First-principles data

S6Sn2Ti [C2/m, monoclinic]
functional: PBE+D3(BJ)
lattice constant a: 13.11 Å
lattice constant b: 3.570 Å
lattice constant c: 8.367 Å

TiNb2Al8 [C2/m]
functional: DFT-PBE
volume: 16.2 Å³ per atom

SSeSnZn [R3m, rhombohedral]
functional: HSE06@PBE
calculated smallest direct gap: 1.458 eV

BiPb(110) [P4/mmm, tetragonal], film thickness 10.0 Å
functional: r²SCAN+SOC
work function: 3.78 eV

FeNi6Sb [P4/mmm, tetragonal], neutral Sb-on-Fe antisite defect, 32-site supercell
functional: DFT-PBEsol
density of states within about 0.4 eV of the Fermi level: 0.804 states/eV per atom
spin polarisation near the Fermi level: -32.71 %
net spin moment of the cell: 15.02 μB
largest spin moment on one atom: 2.971 μB

Fe2CoNi [Pmmm]
functional: EAM (force field)
bulk modulus: 140 GPa

1T-tantalum(IV) sulfide, sheet, 4 monolayers
functional: DFT (LDA)
work function: 5.40 eV
measured: TaS2 (P-3m1): work function = 5.2 eV

GaInNSb [R3m, rhombohedral]
functional: DFT-PBEsol
density of states within about 0.2 eV of the Fermi level: 0.241 states/eV per atom

α-quartz GeO2 [P3221], (10-11) surface, 10.5 Å film
functional: WC
ionization potential: 7.37 eV

wurtzite aluminum nitride, Pb substituting for Al, (0001)-oriented, in-plane biaxial strain of -1.5%, 1 of 18 sites doped
functional: DFT-HSE06
calculated widest gap near the Fermi level: 2.420 eV
calculated gap between filled and empty levels: 1.020 eV
net spin moment of the cell: 1 μB
largest spin moment on one atom: 0.219 μB
measured: undoped AlN (wurtzite, P63mc): band gap = 6.0 eV (300 K)

Co2PtPdSi2 [P-4m2], In substituting for Pd, 1 in 4
functional: PET-OMat-S (machine-learned potential)
substitution energy: 1.86 eV

Ag2Li [P-3m1, trigonal], Cd substituting for Li, 1 of 9 replaced
functional: PET-OMat-S (machine-learned potential)
substitution energy: 0.02 eV

S8SiSn3 [C2/m, monoclinic], sheet, 2 monolayers
functional: r²SCAN+rVV10
electron affinity: 5.36 eV

orthorhombic calcium bromide(001), film thickness 4.3 Å
functional: PBE+D3(BJ)
remark: doubtful: it includes the strain energy of another functional's geometry
surface energy: 0.36 J/m²

C2NbSi(11-20) [R3m, rhombohedral], film thickness 6.4 Å
functional: DFT-PBEsol
surface energy: 1.94 J/m²

Cd2Zr(110) [I4/mmm, tetragonal], film thickness 4.4 Å
functional: DFT-PBEsol
work function: 3.92 eV